Crystal & Symmetry & Case & Functional & Remark & Result & experiment \\
\hline
MnSrSO6 & P312 & - & GGA-PBEsol & - & lowest optical phonon at the zone centre (negative if imaginary) 131.3 cm⁻¹ & - \\
Ni2AuIO6 & R3 & with the lattice vectors of AgNi2IO6 & PET-OMat-S (machine-learned potential) & - & bulk modulus 121 GPa & - \\
Sr2Ni4Si3 & I-4m2 & on the lattice of Sr2Pt4Si3 & r²SCAN & - & spin polarisation near the Fermi level -10.47 %; largest spin moment on one atom 0.524 μB & - \\
AgCu2Co3Sb6 & R-3 & with the lattice vectors of Co3AgPd2Sb6 & r2SCAN+rVV10 & - & density of states within about 0.4 eV of the Fermi level 0.577 states/eV per atom & - \\
Sc5Sb4Te & I4/m & - & r²SCAN & - & density of states within about 0.2 eV of the Fermi level 0.265 states/eV per atom; shear modulus (Hill average) 43.08 GPa; Young's modulus (Hill average) 107.2 GPa; elastic constant C11 147.9 GPa; elastic constant C12 38.07 GPa; elastic constant C13 23.65 GPa & - \\
CuCa & P6_3/mmc & with the lattice vectors of SrCu & r²SCAN & - & bulk modulus 10 GPa & - \\
Pb4Se3Te & - & two-dimensional structure & HSE & doubtful: it includes the strain energy of another functional's geometry & energy of formation -0.49 eV per atom & - \\
Ru3WNbTi & P4mm & - & GGA-PBEsol & - & energy of formation -0.24 eV per atom & - \\
Co2Fe3Pd2 & Imm2 & - & GGA-PBEsol & - & density of states within about 0.2 eV of the Fermi level 0.756 states/eV per atom; spin polarisation near the Fermi level -61.78 %; largest spin moment on one atom 2.805 μB & - \\
AuCuSr4As2 & P4/mmm & - & HSE & - & volume 27.4 Å³ per atom & - \\
Al6NiRhCo4 & Imm2 & - & GGA-PBEsol & - & volume 11.7 Å³ per atom & - \\
rock-salt NaF & - & -1.6% equibiaxial strain in (001) & SevenNet-l3i5 (machine-learned potential) & - & volume 12.7 Å³ per atom & unstrained NaF (Fm-3m): volume = 12.44 Å³/atom (303 K, diffraction) \\